Calculated properties

With HSE06 hybrid DFT, we obtain for a chlorine-on-bromine substitution (next to 1 Pd) in Cs2PdHgBr6 [I4/mmm] (1 out of 24) an energy of substitution of -0.22 eV.

With r2SCAN meta-GGA, we obtain for a (010) slab of K3Na2I5 [Immm] (10.3 Å thick layer) an electron affinity χ of 1.39 eV.

Calculations on a neutral native nickel interstitial in Sr2Pt4NiGa3 [P-4m2] (simulation box of 30 atoms) with N12 yield a near-Fermi-level density of states (DOS, window half-width ≈ 0.4 eV) of 0.548 states/eV per atom.

With GGA-PBEsol, we obtain for a neutral Ga-on-As antisite (site 4 of 6) in In2Ga5As6Sb [Imm2] (28-atom cell, from the pure elements) an E_f of 1.82 eV.

With HSE06 hybrid DFT, we obtain for a (111)-oriented film of Pd6Zn2B (with a thickness of about 9 Å, orientation given in the ordered crystal's own axes) (remark: doubtful) a near-Fermi-level density of states (DOS, window half-width ≈ 0.2 eV) of 0.179 states/eV per atom.

Calculations on Ag4Al [I4/m] with r2SCAN meta-GGA yield a calculated band-gap energy of 0.00 eV.

Calculations on a tin-on-aluminum substitution in Y3Ni6Al2 [Im-3m] (1 out of 8) with r2SCAN meta-GGA yield a near-Fermi-level density of states (DOS, window half-width ≈ 0.4 eV) of 0.626 states/eV per atom.

With MS1, we obtain for a neutral S vacancy (site 3 of 4) in ZrMoS4 [P-3m1] (48-atom cell) a near-Fermi-level density of states (DOS, window half-width ≈ 0.4 eV) of 0.299 states/eV per atom.

With r2SCAN meta-GGA, we obtain for SrB2C2 [I4/mcm] a lattice constant a of 5.395 angstrom and a lattice constant c of 8.141 angstrom.

Calculations on LaZnNiGe2 [I-4m2] with vdW-DF2 yield a calculated band-gap energy of 0.00 eV.

Calculations on In2Al2SSe3 [Pm] with PET-MAD-S 1.6+D3(BJ) (machine-learned potential) yield a bulk modulus B of 30 GPa.

Calculations on a (100) slab of TiCo2NiSi2 [Pmn21] (3.6 Å thick layer) with r2SCAN meta-GGA yield a nearest-neighbor distance averaged over all atoms of 2.180 angstrom, a geometric slab thickness excluding atomic radii of 3.021 angstrom and a minimum atomic pair distance r_min of 2.136 angstrom.

Calculations on a (001) slab of SbAlTe3 [P-1] (21.5 Å thick layer) with N12-SX (remark: doubtful: it includes the strain energy of another functional's geometry) yield an E_surf of -0.02 J m⁻².

With MS-B86bl, we obtain for Ti2TaCu6 [P6/mmm] a near-Fermi-level density of states (DOS, window half-width ≈ 0.4 eV) of 0.532 states/eV per atom.

Calculations on CaZn2Ga3 [P6/mmm] with r2SCAN meta-GGA yield a lattice constant a of 5.582 angstrom and a lattice constant c of 4.134 angstrom.

With DFT-LDA, we obtain for a neutral missing tin atom in Pd8AuSn6 [R-3] (simulation box of 30 atoms) a near-Fermi-level density of states (DOS, window half-width ≈ 0.4 eV) of 0.427 states/eV per atom.

With GGA-PBEsol, we obtain for Al2BP2As [I-4m2] a lowest zone-center optical phonon frequency (negative if imaginary) of 91.42 cm^-1.

Calculations on the (010) surface of CaH2PbO2Br2 [Cm] (5.8 Å film) with HSEsol yield a calculated smallest valence-to-conduction band gap at the same k-point of 4.190 eV.

Calculations on Sr3PdP4 [Immm] with r2SCAN meta-GGA yield a near-Fermi-level density of states (DOS, window half-width ≈ 0.4 eV) of 0.258 states/eV per atom.

Calculations on a (100) slab of CeCuOS [P4/nmm] (3.8 Å thick layer) with HSE06 hybrid DFT yield a magnetic moment of 0.25 μ_B/atom.

With optB86b-vdW, we obtain for a (110) slab of AgCuSn [F-43m] (8.6 Å thick layer) (remark: doubtful) a near-Fermi-level density of states (DOS, window half-width ≈ 0.2 eV) of 0.323 states/eV per atom.

With BLYP, we obtain for Co2PdPtNi5 [Cm] a magnetic moment of 0.82 μ_B/atom.

Calculations on a titanium-on-vanadium substitution in barium orthovanadate [R-3m] (1 out of 4) with DD-r2SCANH (remark: doubtful: the cells may differ in a second way, such as a distortion that only some of them made, so their differences needn't come from the stated change) yield a calculated largest energy gap near the Fermi level of 4.774 eV. In experiments on undoped Ba3V2O8 (R-3m), the optical gap is 3.57 eV (powder, diffuse reflectance edge).

With r2SCAN+rVV10, we obtain for CsV2S2O [P4/mmm] a near-Fermi-level density of states (DOS, window half-width ≈ 0.4 eV) of 0.298 states/eV per atom and a largest local spin magnetic moment μ_spin of 1.733 Bohr magnetons.